| Crystal | Symmetry | Case | experiment | Functional | Remark | Volume [Å3/atom] |
|---|---|---|---|---|---|---|
| B33 ZrNi | No. 63 | -2.4% (001) biaxial strain | unstrained ZrNi (Cmcm): volume = 16.65 Å³/atom (diffraction) | PET-OMAD-S (machine-learned potential) | - | 15.8 |
| Pt3NiAl4 | R3 | -0.5% biaxial strain in the (0001) plane | - | DFT-r2SCAN | - | 13.9 |
| MgAl | P4/mmm | - | - | PET-MAD-S 1.6 (machine-learned potential) | - | 18.8 |
| LaLuAl2O6 | I-42m | +1.2% biaxial strain in the (100) plane | - | PET-OMat-S (machine-learned potential) | - | 10.8 |
| orthorhombic InCuO | No. 39 | uniaxial [100] strain of -2% | - | DFT-PBE | - | 17.8 |
| trigonal HgZnTe2 | No. 156 | - | - | PET-OMAD-S (machine-learned potential) | - | 31.2 |
| Sb4S3Se3 | Pm | -0.5% uniaxial strain along [010] | - | r2SCAN+D3(BJ) | - | 26.0 |
| tetragonal Ba2SbNbO6 | No. 123 | - | - | DFT-PBE | - | 15.6 |
| matlockite-type YOCl | - | - | volume = 16.75 Å³/atom (diffraction) | MACE-MPA-0 (machine-learned potential) | - | 16.9 |
| Mg3Mn4O7 | Immm | -3.6% biaxial strain in the (100) plane | - | DFT-PBEsol | - | 9.5 |
| Mn2CoNiSb2 | R3m | at 6 GPa | - | MACE-MPA-0 (machine-learned potential) | - | 16.2 |
| hexagonal B2NAs | No. 187 | - | - | rev-vdW-DF2 | - | 13.4 |
| Pt4Bi7Sb | R3 | - | - | DFT-PBEsol | - | 25.0 |
| orthorhombic SiGe | No. 51 | pressurized to 1.5 GPa | - | SevenNet-l3i5 (machine-learned potential) | - | 21.5 |
| Ba2PbTiO6 | Fm-3m | - | - | PW91 | - | 14.8 |
| PtNi7Si8 | Cm | +3% uniaxial strain along [010] | - | MACE-MPA-0 (machine-learned potential) | - | 12.6 |
| rhombohedral B4NAsSb2 | No. 160 | - | - | PET-OMat-S (machine-learned potential) | - | 14.4 |
| trigonal TaReAl10 | No. 149 | - | - | DFT (LDA) | - | 14.9 |
| rock-salt MgSe | Fm-3m | -0.75% uniaxial strain along [110] | - | PET-OMat-S+D3(BJ) (machine-learned potential) | - | 19.9 |
| cubic TiV2 | No. 227 | uniaxial [111] strain of +0.75% | - | PET-OMat-S (machine-learned potential) | - | 15.0 |
| orthorhombic Mg2CdZn3O6 | No. 47 | - | - | PET-OMat-S (machine-learned potential) | - | 10.7 |
| black As | - | - | volume = 22.13 Å³/atom (diffraction) | r2SCAN+rVV10 | doubtful: it relaxed to a cell whose proportions differ from the given one's by over 8% | 23.6 |
| Ag4PdNiSn2 | Pm | +2% biaxial strain in the (001) plane | - | DFT-PBEsol | - | 16.9 |
| orthorhombic PtCo2Al6 | No. 71 | - | - | PET-OMat-S (machine-learned potential) | - | 15.9 |
| InBiSb2 | P-4m2 | - | - | DFT-PBE | - | 41.5 |
| cubic Na2MoO4 | No. 227 | uniaxial [001] strain of +0.5% | unstrained Na2MoO4 (Fd-3m): volume = 13.50 Å³/atom (298 K, diffraction) | PET-OMat-S (machine-learned potential) | - | 14.0 |
| monoclinic GeSi5N8 | No. 6 | uniaxial [010] strain of +2% | - | GFN1-xTB (tight binding) | - | 11.7 |
| tetragonal InAlPBr | No. 99 | - | - | rev-vdW-DF2 | - | 25.9 |
| tetragonal HfO2 | No. 137 | uniaxial [001] strain of +2.4% | unstrained HfO2 (P21/c): volume = 11.53 Å³/atom (diffraction) | MACE-MPA-0+D3(BJ) (machine-learned potential) | - | 11.2 |
| GeBi2Se2Te2 | I-4m2 | - | - | AM05 | - | 30.4 |
| δ-Ni5Ga3 | - | uniaxial [100] strain of +1% | unstrained Ni5Ga3 (Cmmm): volume = 11.92 Å³/atom (diffraction) | PET-OMat-S (machine-learned potential) | - | 11.9 |
| rock-salt HfC | No. 225 | - | - | DFT-PBE | - | 12.6 |